First-principles data

[r2SCAN+SOC] Sr2PdZn (space group R3m), (11-20) surface, 4.4 Å film: vacuum work function = 2.62 eV
[r2SCAN-L] BeZn4Te5 (space group Cm): median optical transition energy = 4.716 eV
[r2SCAN meta-GGA] Ba2HgAsBi (space group Cmc2_1): lowest optical phonon frequency at Γ (imaginary shown as negative) = 33.07 cm-1
[DFT (PBEsol)] niobium monosulfide (space group P-6m2), Fe_Nb center, 12.5% Fe: electronic DOS in a window of about ±0.4 eV centered on the Fermi energy = 0.605 states/eV per atom, electron spin polarization in an energy window around EF = -8.98 %, total spin magnetic moment of the cell = 1.668 μB, largest local spin magnetic moment μ_spin = 1.723 μB
[DFT (PBEsol)] Co2FeSi (space group Fm-3m): electronic DOS in a window of about ±0.4 eV centered on the Fermi energy = 1.109 states/eV per atom, largest local spin magnetic moment μ_spin = 2.733 μB [experiment: ordered moment = 2.6 μB (L2_1 full Heusler, for Fe, 300 K, XMCD at L2)]
[HISS] WCuAl (space group P3_112), (0001) surface, 10.6 Å film: vacuum work function = 4.53 eV
[DFT (PBEsol)] NiAgCu2 (space group R3m), (11-20) surface, 6.6 Å film: net spin moment = 0.09 μB per atom
[HISS] In3Ga5N8 (space group Pm), neutral In vacancy (site 2 of 3), 32-atom cell (remark: doubtful: the moment doesn't fit the electron count, so bands are partly filled on this k-mesh): theoretical width of the largest electronic gap close to EF = 0.521 eV, theoretical E_LUMO − E_HOMO = 0.000 eV, total spin magnetic moment of the cell = 2 μB, largest local spin magnetic moment μ_spin = 0.730 μB